DFT results

formula & symmetry & system & method & volume [Å³ per atom] & lab value \\
\hline
C4H20B4Cl2N2O6 & P-1 & - & rVV10 & 9.4 & - \\
Ti4CrMoCo2 & P4/mmm & - & PET-OMat-S (machine-learned potential) & 14.1 & - \\
tetragonal MgHfNbAg intermetallic & P4mm & - & TM & 18.8 & - \\
δ-molybdenum mononitride & P6$_3$mc & at 5 GPa & r2SCAN & 9.9 & MoN (P63mc) at ambient pressure: volume 10.01 Å³/atom (diffraction) \\
Hf2MnCo3 & R-3m & -1.5% biaxial strain in the (0001) plane & PET-OMat-S (machine-learned potential) & 13.5 & - \\
HfZr3O8 & I-42m & +1.5% biaxial strain in the (100) plane & r2SCAN & 11.5 & - \\
monoclinic PdAu$_2$In$_6$ intermetallic & C2/m & Immm-ordered & r2SCAN & 23.0 & - \\
triclinic W$_2$Mo$_8$AlNi intermetallic & P$\bar{1}$ & - & EAM (force field) & 15.6 & - \\
cubic Ta$_6$PdPt intermetallic & Pm$\bar{3}$ & uniaxial strain ∥ [111]: -0.8% & BEEF-vdW & 17.6 & - \\
tetragonal Mg$_5$NiIn intermetallic & P4/mmm & (001) in-plane biaxial strain of -0.75% & PBEsol & 20.1 & - \\
tetragonal CaRhCoP$_2$ (calcium rhodium cobalt phosphide) & I$\bar{4}$m2 & - & PET-OMat-S (machine-learned potential) & 15.1 & - \\
Ca2RuO4 & I4/mmm & - & PBEsol & 12.3 & Ca2RuO4 (Pbca): volume 12.69 Å³/atom (diffraction) \\
rhombohedral MnBi$_2$FeO$_6$ (manganese bismuth iron oxide) & R$\bar{3}$ & - & vdW-DF-C09 & 11.6 & - \\
TaCoNi2 & P4/mmm & - & PBEsol & 11.8 & - \\
orthorhombic PtAg$_3$Cu$_4$ intermetallic & Pmm2 & (010) in-plane biaxial strain of +1.5% & SevenNet-0 (machine-learned potential) & 14.8 & - \\
hexagonal Al3 Cu1 Li1 Ni1 Zr3 & P$\bar{6}$2c & - & PBEsol & 16.3 & - \\
triclinic C$_4$H$_{12}$Cl$_6$O$_4$Ta$_2$ & P$\bar{1}$ & - & vdW-DF2 & 14.1 & - \\
Ba3MgTa2O9 & P-3m1 & at 3 GPa & HISS & 13.3 & Ba3MgTa2O9 (P-3m1) at ambient pressure: volume 13.65 Å³/atom (diffraction) \\
tetragonal VZnGa$_2$ intermetallic & I$\bar{4}$m2 & uniaxial strain ∥ [001]: +2.4% & vdW-DF3-opt2 & 14.5 & - \\
hexagonal Ni$_3$In$_2$Bi intermetallic & P6/mmm & (0001) in-plane biaxial strain of +0.75% & PBEsol & 17.5 & - \\
PF3 & Ama2 & at 2 GPa & r2SCAN+D3(BJ) & 14.2 & - \\
tetragonal Ir$_8$Ge (iridium germanide) & I4/mmm & (110) in-plane biaxial strain of +3% & r2SCAN & 14.7 & - \\
LiNbIrAl & P-42m & -1.6% biaxial strain in the (100) plane & PET-MAD-S 1.6 (machine-learned potential) & 14.5 & - \\
CdHg3S2Te2 & R3m & - & r2SCAN & 30.6 & - \\
tetragonal ordered Mo$_3$Sn$_{0.5}$Ge$_{0.5}$ & P4/mmm & - & rMS-RPBEl & 15.9 & - \\
monoclinic Hf$_2$CoSi$_2$ (hafnium cobalt silicide) & C2/m & - & MACE-MPA-0 (machine-learned potential) & 15.5 & - \\
Hg2MgZnSe4 & C2 & - & r2SCAN & 26.9 & - \\
VPt4Si5 & P3m1 & - & HSE06 & 15.9 & - \\
Ga2AlP3 & Cm & at 3 GPa & r2SCAN & 19.7 & - \\
In6Ga2N & Fm-3m & - & HSE06 & 23.0 & - \\
trigonal Ge1 Si3 Sn2 & P3m1 & - & PET-OMat-S (machine-learned potential) & 25.7 & - \\
cubic MnCo$_7$ intermetallic & Im$\bar{3}$m & - & HSE06 & 12.0 & - \\